DFT results

## RuW3Ni2Ag2Al8 [Fmmm]
r²SCAN results
volume per atom: 14.3 Å^3/atom

## Na3Ag3Bi2 [R-3m]
AM05 results
volume per atom: 26.3 Å^3/atom

## Ba2Zn2GeSn [P-6m2], -3% uniaxial strain along [0001]
GGA-PBEsol results
volume per atom: 28.3 Å^3/atom

## CoS [P42/mmc]
GGA-PBEsol results
volume per atom: 13.9 Å^3/atom
experimental value: CoS (P63/mmc): volume 12.66 Å³/atom (diffraction)